Simulation summary

With PBEsol, we obtain for TiCoCu2 (P4mm, No. 99) an electronic DOS g(EF) of 0.474 states/eV per atom and a mean magnitude of the group velocity on the Fermi surface of 3.365 10⁵ m/s.
Calculations on CoNiSnS4 (Cm, No. 8) with PBE yield an average DOS within approximately ±0.2 eV of the Fermi level of 0.367 states/eV per atom.
With MACE-MPA-0 (machine-learned potential), we obtain for GeSi3C3Sn (P3m1, No. 156) (remark: doubtful: it includes the strain energy of another functional's geometry) a formation energy from the elements of 0.00 eV/atom.
Calculations on Ga3AlP3As (R3m, No. 160) (-4.5% biaxial strain in the (11-20) plane) with GFN1-xTB (tight binding) yield a cell volume per atom of 21.1 Å^3/atom.
With r²SCAN+rVV10, we obtain for Nb2O5 (Pmmn, No. 59) (+2.25% biaxial strain in the (010) plane) a reciprocal of the direction-averaged inverse hole effective mass of 2.125 m₀.
Calculations on rutile NiF2 (P4_2/mnm, No. 136) (-0.8% biaxial strain in the (001) plane) with PET-OMat-S (machine-learned potential) yield a strain energy of 0.803 meV atom⁻¹ and a half-trace of the in-plane stress tensor (compression negative) of -1.409 GPa.
Calculations on MgCdZn2O4 (Pm) with vdW-DF-C09 yield an effective mass of electrons of 0.18 m₀.
With optB88-vdW, we obtain for CaSrHf2O6 (P4/mmm, No. 123) (at 10 GPa) a computed lowest direct bandgap of 4.264 eV.
With PBEsol, we obtain for InAl3P2As2 (Pmm2) an effective mass of electrons of 0.29 m₀.
Calculations on BeCd4Se2Te3 (Cm, No. 8) (+1% uniaxial strain along [001]) with r2SCAN yield a cell volume per atom of 29.9 Å^3/atom.
Calculations on SnO2 (P63/mmc) with MACE-MPA-0 (machine-learned potential) yield a cell volume per atom of 30.0 Å^3/atom. As measured, SnO2 (P42/mnm) has a volume of 11.92 Å³/atom (diffraction).
With r2SCAN, we obtain for BaPt5 (P6/mmm, No. 191) (+1.5% biaxial strain in the (0001) plane) (remark: doubtful) a strain energy of 5.437 meV atom⁻¹.